DFT results

crystal; space group; system; theory; calculated smallest direct gap [eV]; experimental value
NbAsO5; P4/n; (100) surface, 9.9 Å film; HSE12+SOC; 4.535; -
Ga2SSeTe(010) surface; Cm; 9.7 Å film; MS1; 2.049; -
Cd5SeTe4; Imm2; (010) surface, 11.3 Å film; HSE06 hybrid DFT; 1.926; bulk Cd5SeTe4 (alloy, F-43m): band gap 1.43 eV (photoluminescence)
α-Zr2N2S(11-20) surface; -; 5.4 Å film; WC; 0.792; -
LiLa2SbO6(010) surface; P21/c; 8.6 Å film; r2SCAN meta-GGA; 2.962; -
Cs5AuAs2(11-20) surface; R-3m; 15.3 Å film; GGA-PBEsol; 0.337; -
BaSrSi(100) surface; Pnma; 12.6 Å film; HSE06 hybrid DFT; 0.402; -
SrAuAs(110) surface; I41md; 6.2 Å film; r2SCAN meta-GGA; 0.716; -
AgInSe2; -; (11-20) slab, about 9 Å thick (on the ordered crystal's own axes), with S for the outermost Se; HSE06 hybrid DFT; 1.478; -
ordered GeSe0.5Te0.5(010) surface; Cm; 4.0 Å film; r2SCAN meta-GGA; 1.362; -
Sr2OTe; Cmcm; -; GGA-PBEsol; 1.440; -
MgY2Te4; C2/m; -; HISS; 2.057; -
RbAlPH(11-20) surface; P63mc; 5.9 Å film; HLE17; 1.639; -
Cs2ThI6(111) surface; Fm-3m; 20.6 Å film; r2SCAN meta-GGA; 3.536; -
Tl2HgSnTe4(100) surface; I-42m; 8.4 Å film; HSE06 hybrid DFT; 1.667; -
Ga2NP; -; (110) slab, about 9 Å thick (on the ordered crystal's own axes), with As for the outermost P; DFT-LDA; 1.559; -